Task: estimate the optB88-vdW result for MgO3Si ilmenite.
Answer: mean atomic volume 9.0 A^3/atom
As measured, MgO3Si (R-3) has a volume of 8.75 Å³/atom (diffraction).

Task: estimate the optB86b-vdW result for CsErZnTe3 [Cmcm].
Answer: mean atomic volume 34.9 A^3/atom
In experiments on it, the volume is 35.01 Å³/atom (153 K, diffraction).

Task: estimate the RPBE result for α-F2HK.
Answer: mean atomic volume 15.9 A^3/atom
Experiment gives it a volume of 13.68 Å³/atom (diffraction).

Task: estimate the r2SCAN result for USi3 [Pm-3m].
Answer: mean atomic volume 16.1 A^3/atom
As measured, it has a volume of 16.44 Å³/atom (diffraction).

Q: What does PBE give for B5BaKO9 [P2_1/c]?
A: The mean atomic volume is 13.0 A^3/atom.
When it is measured, the volume is 12.29 Å³/atom (296 K, diffraction).

Task: estimate the PET-OMat (a learned potential that was trained on PBE), at its own relaxed structure and not DFT's result for B4O7Sr [Pmn2_1].
Answer: mean atomic volume 8.6 A^3/atom
Experiment gives it a volume of 8.42 Å³/atom (diffraction).

Task: estimate the vdW-DF2 result for Li2SO4·H2O [P2_1].
Answer: mean atomic volume 10.7 A^3/atom
Experimentally, Li2SO4·H2O (P21) has a volume of 10.33 Å³/atom (diffraction).

Q: What does r2SCAN give for L12 Al3Sc?
A: The mean atomic volume is 17.1 A^3/atom.

Q: What does r2SCAN+rVV10 give for LiO8W2Yb [P2/c]?
A: The mean atomic volume is 11.7 A^3/atom.
Measurements on it find a volume of 11.82 Å³/atom (diffraction).

Q: What does r2SCAN+D4 give for cubic double perovskite AlNbO6Sr2?
A: The mean atomic volume is 11.7 A^3/atom.

Q: What does rVV10 give for PbBrF [P4/nmm]?
A: The mean atomic volume is 22.9 A^3/atom.
When it is measured, the volume is 22.10 Å³/atom (diffraction).

Q: What does PBE give for BiP2S7Tl2 [C2/c]?
A: The mean atomic volume is 28.3 A^3/atom.
Experiment gives it a volume of 25.30 Å³/atom (175 K, diffraction).

Q: What does MS2 give for cubic ZrO2 [Fm-3m]?
A: The mean atomic volume is 10.9 A^3/atom.
Experimentally, it has a volume of 10.99 Å³/atom (diffraction).

Q: What does LAK give for rock-salt VO [Fm-3m]?
A: The mean atomic volume is 10.2 A^3/atom.
When VO (Fm-3m) is measured, the volume is 8.74 Å³/atom (diffraction).

Q: What does LDA give for monoclinic MoO2 [P2_1/c]?
A: The mean atomic volume is 10.6 A^3/atom.
Experimentally, it has a volume of 10.96 Å³/atom (diffraction).

Q: What does PBEsol give for Fe2P-type GePd2?
A: The mean atomic volume is 14.7 A^3/atom.

Q: What does HSE06 give for kyawthuite (BiO4Sb) [C2/c]?
A: The mean atomic volume is 13.2 A^3/atom.
In experiments on it, the volume is 12.86 Å³/atom (293 K, diffraction).

Q: What does AM05 give for hexagonal CW?
A: The mean atomic volume is 10.2 A^3/atom.
Measurements on it find a volume of 10.32 Å³/atom (diffraction).

Q: What does PBE give for ScNi [Pm-3m]?
A: The mean atomic volume is 15.9 A^3/atom.
Experimentally, it has a volume of 15.94 Å³/atom (diffraction).

Q: What does PBE give for MnPS3 [C2/m]?
A: The mean atomic volume is 23.8 A^3/atom.

Q: What does r2SCAN0 give for CuFeS2 [I-42d]?
A: The mean atomic volume is 18.6 A^3/atom.
In experiments on it, the volume is 18.22 Å³/atom (diffraction).

Task: estimate the r2SCAN+D4 result for HoRh2 [Fd-3m].
Answer: mean atomic volume 17.1 A^3/atom
Experimentally, HoRh2 (Fd-3m) has a volume of 17.06 Å³/atom (diffraction).

Task: estimate the optB86b-vdW result for CuHg(SeO3)2 [P21/c].
Answer: mean atomic volume 14.7 A^3/atom
When it is measured, the volume is 14.51 Å³/atom (293 K, diffraction).

Q: What does PBE give for NiO [Fm-3m]?
A: The mean atomic volume is 9.2 A^3/atom.
Measurements on it find a volume of 9.11 Å³/atom (diffraction).